Calculated properties

When IBr3 [P-1] (at 1 GPa) is calculated with rVV10 (remark: without LO-TO splitting), the top optical phonon is 204 cm⁻¹.
We ran r²SCAN on beta-gallia [C2/m] (remark: without LO-TO splitting) and found that its top optical phonon is 762 cm⁻¹. When Ga2O3 (C2/m) is measured, the highest zone-centre phonon is 766.7 cm⁻¹ (monoclinic beta, single crystal, 300 K, Raman scattering).
When Cd2Pb2AsP2Sb [C2] is calculated with PBEsol (remark: without LO-TO splitting), the top optical phonon is 280 cm⁻¹.
We ran rVV10 on Ga2SeS [P3m1] (+0.5% uniaxial strain along [1-100]) (remark: without LO-TO splitting) and found that its top optical phonon is 318 cm⁻¹. Experiment gives unstrained GaSe0.5S0.5 (alloy, layered hexagonal, P63/mmc) a highest zone-centre phonon of 340 cm⁻¹ (Raman spectroscopy).
When RuCuZn2 [P4/mmm] is calculated with r²SCAN (remark: without LO-TO splitting), the top optical phonon is 265 cm⁻¹.
We ran SevenNet-0 (machine-learned potential) on Bi4Se3O4 [Amm2] (-3.6% biaxial strain in the (010) plane, other dimensions held) (remark: without LO-TO splitting) and found that its top optical phonon is 410 cm⁻¹.
We ran PBEsol on Cd6SeTe5 [P-4m2] (remark: without LO-TO splitting) and found that its top optical phonon is 170 cm⁻¹.
We ran r²SCAN+D3(BJ) on COSe [R3m] (on the lattice of COS) (remark: without LO-TO splitting) and found that its top optical phonon is 2015 cm⁻¹.
We ran HSE06 on Mo3Au2 [I4/mmm] (on the lattice of Ta3Au2) (remark: without LO-TO splitting) and found that its top optical phonon is 275 cm⁻¹.
When MgTiCu4 [Cmmm] (on the lattice of MgTiAu4) is calculated with r²SCAN (remark: without LO-TO splitting), the top optical phonon is 215 cm⁻¹.
When Nb2Pd2LiAg [Amm2] (on the lattice of Zr2Pd2LiAg) is calculated with PBEsol (remark: without LO-TO splitting), the top optical phonon is 412 cm⁻¹.
When Cd4S3Se [P-4m2] is calculated with r²SCAN+D3(BJ) (remark: without LO-TO splitting), the top optical phonon is 290 cm⁻¹.